DFT results

crystal & space group & system & functional & remark & result & experiment \\
\hline
O$_{2}$Ti(B) & C2/m & - & GLLB-SC & - & electron effective mass 2.84 m_e & TiO2 (anatase, I41/amd): electron mass = 1 m_e (single crystal) \\
ordered W$_{0.5}$Mo$_{0.5}$S$_{0.5}$Te$_{1.5}$ & - & 2D sheet & PBEsol & - & mean in-plane Young's modulus of the sheet 101.3 N/m & - \\
ordered Ge$_{0.2}$Si$_{0.8}$C & I$\bar{4}$ & -2% uniaxial strain parallel to [110] & LDA & - & electron effective mass 0.29 m_e & - \\
YScAl$_{2}$N$_{4}$ (yttrium scandium aluminum nitride) & R$\bar{3}$m & - & PBEsol & without LO-TO splitting & highest zone-center phonon 709 cm-1 & - \\
NbW$_{2}$Mo$_{3}$C$_{6}$ (niobium tungsten molybdenum carbide) & P3m1 & under uniaxial strain of +4.5% in the [11$\bar{2}$0] direction, other dimensions fixed & r²SCAN & - & density of states within about 0.4 eV of the Fermi level 0.283 states/eV per atom; energy relative to the unstrained cell 36.78 meV/atom; uniaxial stress, positive in tension 23.88 GPa & - \\
t-Te & - & - & r2SCAN+D3(BJ) & - & elastic constant C44 32.72 GPa; Poisson's ratio (Hill average) 0.216; longitudinal speed of sound in a polycrystal 2.669 km/s; transverse speed of sound in a polycrystal 1.606 km/s; elastic Debye temperature 163.3 K & C44 = 30.94 GPa (trigonal, single crystal, 298 K), Poisson's ratio = 0.33 (hexagonal), longitudinal speed of sound = 2610 m/s, transverse speed of sound = 1.41 km/s (polycrystal, 98% dense, ultrasonic pulse-echo), Debye temperature = 153 K (low-temperature value) \\
Li6CdCl8 & Fm-3m & - & RPBE & - & volume 21 Å³/atom & - \\
ordered AlSe$_{0.5}$S$_{0.5}$ & P$\bar{6}$m2 & ε$_{biax}$ = +4.5% in the (0001) plane, all other strains zero & PBE+D3(BJ) & - & hole mass (harmonic mean over directions) 0.560 m_e; energy relative to the unstrained cell 33.88 meV/atom; mean in-plane stress, positive in tension 4.865 GPa & - \\